r2SCAN meta-GGA predicts that MgCdHg2S4 in Pm has a mean atomic volume of 25.0 Å3/atom.
HSE06 hybrid DFT gives BeZn$_4$Se$_4$Te in Cm, monoclinic a theoretical smallest direct gap of 2.284 eV.
HISS predicts that Zr5Zn in P-62m has an elastic stiffness coefficient c$_{33}$ of 174.9 GPa, an elastic stiffness coefficient c$_{44}$ of 55.54 GPa, a VRH Poisson's ratio of 0.261, an isotropic aggregate V$_P$ of 5.114 km/s, a transverse acoustic velocity v$_T$ in polycrystalline form of 2.907 km/s and a θ$_D$ from the mean sound velocity of 342.4 K.
mBEEF predicts that FrBiBr$_6$ in R$\bar{3}$, rhombohedral has a theoretical smallest direct gap of 0.736 eV.
optB86b-vdW predicts that ZrTiS$_6$ in Pm, monoclinic (shear strain of +3.6% between the [010] and [001] directions) has a ΔE vs. the undeformed cell of 1.632 meV atom⁻¹ and a shearing stress (τ) of 0.730 GPa.
r2SCAN meta-GGA predicts that Mo$_2$Ru$_3$Ni in P$\bar{6}$m2, hexagonal has an E$_f$ of 0.13 eV per atom.
r2SCAN+D3(BJ) predicts that Cu$_2$SbAsS$_8$ in C2, monoclinic (remark: without LO-TO splitting) has a highest-frequency Γ mode without LO–TO splitting of 459 cm⁻¹.
DD-RSH-CAM predicts that SrZn$_2$Cl$_4$F$_2$ in C2/m, monoclinic has a theoretical energy gap of 7.81 eV.
DFT (PBEsol) predicts that Sc$_2$InAl$_3$Sb$_6$ in Pm, monoclinic has a mean atomic volume of 24.8 Å3/atom.
DFT-LDA gives Hf$_2$MnIr in Fm$\bar{3}$m, cubic an electronic density of states near the Fermi level (within about 0.2 eV) of 0.325 states/eV per atom.
PET-MAD-S 1.6 (machine-learned potential) predicts that lithium superoxide (LiO$_2$) in P2$_1$/c, monoclinic has a mean atomic volume of 9.7 Å3/atom. In experiments on LiO2 (Fm-3m), the volume is 8.59 Å³/atom (diffraction).
r2SCAN meta-GGA predicts that In$_6$AlN$_6$Sb in R3m, rhombohedral has an E$_f$ of -0.17 eV per atom.
HISS predicts that SrAg$_2$PbS$_4$ in I$\bar{4}$2m, tetragonal (uniaxially strained by +1.5% along [100]) (remark: doubtful: the cells may differ in a second way, such as a distortion that only some of them made, so their differences needn't come from the stated change) has a minimum optical phonon frequency ω$_{min}$ at the Γ point (imaginary modes negative) of -93.58 cm⁻¹.
OFR2 gives BaLu$_2$As$_2$ in I4/mmm, tetragonal an electronic density of states near the Fermi level (within about 0.2 eV) of 0.850 states/eV per atom.
r2SCAN meta-GGA gives Zr2TaRu6Sn3 in Cmmm a minimum optical phonon frequency ω$_{min}$ at the Γ point (imaginary modes negative) of 64.87 cm⁻¹.
MS-B86bl predicts that Mn$_4$BC in I422, tetragonal has an E$_f$ of 0.01 eV per atom.
MACE-MPA-0 (machine-learned potential) predicts that InGa$_3$Ge$_4$O$_{14}$ in R$\bar{3}$m, rhombohedral has an E$_f$ of -1.70 eV per atom.
DFT-LDA gives ScAl2BN4 in Pm (remark: doubtful: the cell and its end members may not have kept one structure) a mixing energy relative to ScAl$_3$N$_4$ and ScB$_3$N$_4$ in the Pm structure of 151.8 meV atom⁻¹.
r2SCAN meta-GGA gives Sc$_5$C in R$\bar{3}$m, rhombohedral a mean atomic volume of 21.6 Å3/atom.
RPA@r2SCAN gives CaIrO3-type magnesium metagermanate an E$_f$ of -2.28 eV per atom. Measurements on MgGeO3 (phase not stated) find a formation enthalpy of -1208.3 kJ/mol (298 K).
SevenNet-0 (machine-learned potential) predicts that Nb$_2$PdC in R$\bar{3}$m, rhombohedral has an elastic stiffness coefficient c$_{44}$ of 57.13 GPa, a VRH Poisson's ratio of 0.384, an isotropic aggregate V$_P$ of 5.614 km/s, a transverse acoustic velocity v$_T$ in polycrystalline form of 2.436 km/s and a θ$_D$ from the mean sound velocity of 333.9 K.
HSE06 hybrid DFT predicts that Ag$_2$CdTiSe$_2$Te$_2$ in Fmm2, orthorhombic has an E$_f$ of -0.56 eV per atom.
MACE-MPA-0 (machine-learned potential) predicts that BaMg$_2$O$_3$ in Immm, orthorhombic (-1.5% equibiaxial strain in (010)) has a mean atomic volume of 13.4 Å3/atom.
DFT (PBEsol) gives TaVSi$_2$As$_2$ in P4mm, tetragonal (remark: doubtful) a ρ$_{ph}$(300 K) in the ab plane of 48.89 μΩ-cm, a c-axis electron-phonon resistivity at 300 K of 47.69 μΩ-cm, an EPC constant λ of 0.194 and an electron mean free path at 300 K of 9.329 nm.